Calculated properties

Q: What does r2SCAN+D4 give for Ca(OH)2 [P-3m1] (remark: without LO-TO splitting)?
A: The highest zone-center phonon is 3803 cm-1.
Experimentally, Ca(OH)2 (P-3m1) has a highest zone-centre phonon of 3645 cm⁻¹ (brucite type, powder, infrared spectroscopy).

Q: What does LDA give for rock-salt NaF [Fm-3m]?
A: The TO phonon at Γ is 276 cm⁻¹.
In the lab, it shows a zone-centre TO phonon of 249 cm⁻¹ (NaCl type, infrared absorption).

Q: What does HSE06+D3 give for joegoldsteinite (MnCr2S4) (remark: D3 may have made this false)?
A: The magnetic moment is 1.57 μB/atom.
Experimentally, it has a saturation moment per atom of 0.186 μB (spinel, low temperature, canted Mn sublattice).

Q: What does r2SCAN0 give for cubic RbBH4 [F-43m]?
A: The isotropic shear modulus is 8.71 GPa, the isotropic Young's modulus is 21.7 GPa, the isotropic Poisson's ratio is 0.246, the elastic constant C11 is 34.5 GPa, the elastic constant C12 is 4.2 GPa and the elastic constant C13 is 4.2 GPa.

Q: What does vdW-DF-cx give for hcp Sc?
A: The isotropic shear modulus is 34.0 GPa, the isotropic Young's modulus is 85.1 GPa, the isotropic Poisson's ratio is 0.251, the elastic constant C11 is 106 GPa, the elastic constant C12 is 39.1 GPa and the elastic constant C13 is 29.3 GPa.
Measurements on it find a shear modulus of 29.7 GPa (α), a Young's modulus of 74.4 GPa (hexagonal), a Poisson's ratio of 0.279 (hcp, α, 298 K), a C11 of 98.1 GPa (α, close-packed hexagonal, single crystal, 300 K), a C12 of 39.7 GPa (single crystal) and a C13 of 29.4 GPa (hcp, single crystal, 298 K).

Task: estimate the r²SCAN result for Co2Al5 [P63/mmc].
Answer: magnetic moment 0.00 μB/atom

Task: estimate the HSE result for ZrS3 [P2_1/m].
Answer: highest phonon at Γ with LO-TO splitting 559 cm⁻¹

Q: What does PBE+D3 give for Ce3Ga3Ge2O10S3 [P-62c]?
A: The formation energy is -2.12 eV/atom.

Task: estimate the optB86b-vdW result for CaWO4 [I4_1/a].
Answer: longitudinal speed of sound 4.60 km/s, transverse speed of sound 2.42 km/s and Debye temperature 339 K
When CaWO4 (I41/a) is measured, the longitudinal speed of sound is 4.616 km/s (tetragonal, 293 K, Hill average of measured adiabatic single-crystal elastic constants), the transverse speed of sound is 2.466 km/s (tetragonal, 293 K, Hill average of single-crystal elastic constants) and the Debye temperature is 246.5 K (from elastic constants extrapolated to 0 K, counting 2 ions (Ca, WO4) per formula unit).

Task: estimate the HSE result for Bi7O5F11 [C2] (remark: it relaxed far from the starting structure).
Answer: formation energy -2.03 eV/atom

Task: estimate the r2SCAN+D3 result for B2 CoAl [Pm-3m].
Answer: formation energy -0.56 eV/atom
Experiment gives CoAl (Pm-3m) a formation enthalpy of -108 kJ/mol.

Task: estimate the revPBE+D3 result for cubic NbN.
Answer: bulk modulus 335 GPa
Experiment gives NbN (Fm-3m) a bulk modulus of 319 GPa (on a polycrystal).